Crystal  Space group  Case  Functional  Remark  Result  lab value
cubic NbC (niobium(IV) carbide)  F$\bar{4}$3m  (110)-oriented surface, 5.1 Å thick  DFT (PBE)  -  electronic density of states near the Fermi level (within about 0.2 eV) 0.560 states/eV per atom  -
alpha-cobalt metal  -  (0001)-oriented surface, 10.1 Å thick  SevenNet-0 (machine-learned potential)  -  surface energy γ 1.78 J/m2  Co (β (HCP), P63/mmc): mean surface energy 2.1 J/m²
cubic Mo$_{3}$W  Fm$\bar{3}$m  -  EAM (force field)  -  volume per atom 15.8 Å³ per atom  -
B1 scandium monosulphide  -  (110)-oriented surface, 14.6 Å thick  DFT (PBEsol)  -  mean nearest-neighbour distance 2.538 Å; geometric slab thickness excluding atomic radii 12.97 Å; min. internuclear distance 2.433 Å  -
cubic HfSiO$_{4}$ (hafnium orthosilicate)  F$\bar{4}$3m  (110)-oriented surface, 11.7 Å thick  RPBE  -  E$_{vac}$ − E$_{VBM}$ 5.41 eV  -
MgMnGe  -  (001) film, about 13 Å thick  DFT (PBEsol)  -  maximum local spin moment 2.061 μB  -
rhombohedral TiTaC$_{2}$  R$\bar{3}$m  neutral interstitial O atom, 28-atom supercell  DFT (PBEsol)  -  electronic density of states near the Fermi level (within about 0.4 eV) 0.283 states/eV per atom  -
hexagonal AgRu  P$\bar{6}$m2  -  DFT (PBE)  -  volume per atom 15.6 Å³ per atom  -
trigonal RuCoNi  P3m1  (11$\bar{2}$0)-oriented surface, 5.2 Å thick  DFT (PBEsol)  -  calculated E$_{g}$ 0.00 eV  -
orthorhombic MgInGaO$_{4}$  Imma  -  SevenNet-l3i5 (machine-learned potential)  -  K$_{0}$ 143 GPa  -
orthorhombic TiTaWMo  Cmm2  (010)-oriented surface, 9.1 Å thick  EAM (force field)  -  surface energy γ 2.01 J/m2  -
tetragonal YPaO$_{4}$  I4$_{1}$/amd  -  DFT (r2SCAN)  -  unit-cell parameter a 5.367 Å; c 10.71 Å; density 8.263 g/cm³; mean nearest-neighbour distance 2.302 Å; min. internuclear distance 2.291 Å  -
tetragonal SrHfO3  I4/mcm  (100) surface, 8.7 Å film  DFT (PBE)  -  E$_{vac}$ − E$_{VBM}$ 5.90 eV  -
TiTa  Cmmm  (010) surface, 4.6 Å film  vdW-DF-cx  doubtful: it includes the strain energy of another functional's geometry  surface energy γ 2.39 J/m2  -
cubic Mg$_{3}$Ni$_{20}$B$_{6}$  Fm$\bar{3}$m  Co-on-Ni substitution (14-fold site), 1/20 substitution  DFT (LDA)  -  total spin moment m$_{s}$ of the cell 1.236 μB; maximum local spin moment 0.827 μB  -
monoclinic Cd$_{2}$P$_{3}$I  C2/c  (001)-oriented surface, 11.1 Å thick  revPBE  doubtful: a missing or small moment may come from starting with too little spin, or none  E$_{vac}$ − E$_{CBM}$ 4.75 eV  -
bcc elemental iron  Im$\bar{3}$m  (110)-oriented surface, 6.0 Å thick  BLYP  -  surface energy γ 1.99 J/m2  Fe (Im-3m): mean surface energy 2 J/m² (rounded value)
rhombohedral SbAs (antimony arsenide)  R3m  -  AM05  -  volume per atom 26.0 Å³ per atom  SbAs (R-3m): volume 25.35 Å³/atom (diffraction)
cubic CuAg$_{3}$Cl$_{4}$  P$\bar{4}$3m  Zn-on-Cu substitution, 1/4 substitution  DFT (PBE)  -  substitution energy -0.16 eV  -
cubic Cd$_{3}$ZnTe$_{4}$  P$\bar{4}$3m  Se-on-Te substitution, 1/16 substitution  DFT (LDA)  doubtful: it includes the strain energy of another functional's geometry  substitution energy -0.32 eV  -
HfZrN2  P-6m2  (11-20) surface, 6.3 Å film  revPBE  -  E$_{vac}$ − E$_{F}$ 3.09 eV  -
Bi4S3Te3  Cm  -  DFT (PBEsol)  -  unit-cell parameter a 19.44 Å; lattice parameter b 4.180 Å; c 7.222 Å; density 7.503 g/cm³; mean nearest-neighbour distance 2.914 Å; conventional unit cell angle β 97.23 degrees  -
tetragonal BeCdSn$_{2}$P$_{4}$  I$\bar{4}$  (100)-oriented surface, 8.5 Å thick  DFT (PBE)  -  surface energy γ 0.72 J/m2  -
monoclinic InGaN$_{2}$  Cm  -  DFT (PBEsol)  -  average distance between In and its 4 nearest neighbours 2.154 Å; average distance between Ga and its 4 nearest neighbours 1.958 Å  -